Calculated properties

orthorhombic TiW$_2$TaSe$_8$ (Pmm2) | optB88-vdW | calculated bandgap 0.00 eV
monoclinic SnSiO$_4$ (P2), -0.75% uniaxial strain along [010] | GGA-PBEsol | strain energy per atom 0.174 meV/atom | applied uniaxial stress (σ > 0 for tension) -0.209 GPa
trigonal Al$_2$ScBN$_4$ (P3m1) | GGA-PBE | density ρ 3.278 g/cm^3 | average nearest-neighbor distance ⟨d$_{NN}$⟩ 1.800 angstrom | unit-cell parameter a 3.104 angstrom | lattice parameter c 10.06 angstrom | average of the 4 shortest interatomic distances from the Sc site 2.024 angstrom
In4Ga2As3Sb3 (Amm2), at 6 GPa | GGA-PBEsol | mean density of states in a window of roughly ±0.4 eV centred on E$_F$ 0.314 states/eV per atom
hexagonal boron nitride | GW (G₀W₀@PBE) | calculated E$_g$ (direct) 4.907 eV; vs experiment: BN (hexagonal layered, P63/mmc): smallest direct gap = 6.36 eV (film, 300 K, photocurrent excitation spectroscopy)
rhombohedral Zr$_2$BiNaO$_6$ (R3), +1% biaxial strain in the (10-10) plane | GGA-PBEsol (remark: without LO-TO splitting) | highest optical phonon frequency at Γ 755 cm-1
trigonal Pb$_2$GeSn (P3m1), at 4 GPa | GGA-PBE | volume per atom 33.3 Å³ per atom
L10 FeNi (P4/mmm), +1% biaxial strain in the (001) plane | GGA-PBEsol | net magnetic moment μ 1.62 μB/atom; vs experiment: unstrained FeNi (alloy, Fm-3m): saturation moment per atom = 1.64 μB (magnetic induction)
moissanite-6H (carborundum), +0.5% biaxial strain in the (0001) plane | r2SCAN meta-GGA | directionally averaged hole effective mass (harmonic mean) 0.569 m_e; vs experiment: SiC (6H, P63mc): hole mass = 1 m_e (p-type, Hall measurements)
orthorhombic AlGaPSb (P222$_1$) | r2SCAN meta-GGA | density ρ 4.228 g/cm^3 | average nearest-neighbor distance ⟨d$_{NN}$⟩ 2.470 angstrom
Sr3MgNb2O9 (P-3m1) | SCAN | calculated E$_g$ (direct) 3.393 eV
orthorhombic AlAgLi$_2$N$_2$ (Pmn2$_1$), at 6 GPa | GGA-PBE | directionally averaged hole effective mass (harmonic mean) 1.583 m_e
Ta3Al5 (Pmmm) | r2SCAN meta-GGA | volume per atom 16.1 Å³ per atom
Ga2AlP3 (P3m1) | HSE06@PBE | calculated E$_g$ (direct) 2.623 eV
monoclinic RuZrCa$_2$O$_6$ (C2/m) | SevenNet-0 (machine-learned potential) | shear modulus (VRH average) 59.45 GPa | VRH-averaged elastic modulus E 158.1 GPa | Poisson's ratio from the Hill-averaged bulk and shear moduli 0.330 | longitudinal wave speed c$_L$ in a polycrystal 6.971 km s⁻¹ | v$_t$ (polycrystal) 3.513 km s⁻¹ | Debye temperature Θ$_D$ from the average sound velocity 502.6 K
ordered InSbSe0.5S0.5Te2 (Imm2) | LAK | mean density of states in a window of roughly ±0.2 eV centred on E$_F$ 0.312 states/eV per atom
orthorhombic Cd$_5$Mg$_3$Y$_2$ (Amm2) | GGA-PBEsol | volume per atom 23.6 Å³ per atom
rhombohedral InAlN$_2$ (R$\bar{3}$m), +0.75% uniaxial strain along [0001] | SCAN | strain energy per atom 0.628 meV/atom | applied uniaxial stress (σ > 0 for tension) 3.347 GPa
Al3As2Sb (I-4m2), +2% biaxial strain in the (001) plane | GGA-PBEsol (remark: doubtful) | average ε$_∞$ 11.26 | zero-frequency electronic refractive index (directional average) 3.356
hexagonal Pt$_2$Si (diplatinum silicide) (P6$_3$/mmc) | GGA-PBE | volume per atom 15.2 Å³ per atom; vs experiment: Pt2Si (I4/mmm): volume = 15.49 Å³/atom (diffraction)
HfZrO4 (Cmmm) | GGA-PBEsol | calculated bandgap 3.52 eV
In2AsSb (P3m1), +1% biaxial strain in the (0001) plane | GGA-PBE | lowest q = 0 optical phonon frequency ν$_{opt}$ (minus sign if imaginary) 33.85 cm-1
PbTi2ZrO6 (R32) | GGA-PBE | density ρ 6.709 g/cm^3 | average nearest-neighbor distance ⟨d$_{NN}$⟩ 2.049 angstrom | unit-cell parameter a 5.618 angstrom | lattice parameter c 13.31 angstrom | average of the 12 shortest interatomic distances from the Zr site 2.732 angstrom
orthorhombic AlB$_3$N$_2$P$_2$ (Imm2) | GFN1-xTB (tight binding) (remark: doubtful: it relaxed to a cell whose proportions differ from the given one's by over 8%) | directionally averaged hole effective mass (harmonic mean) 0.533 m_e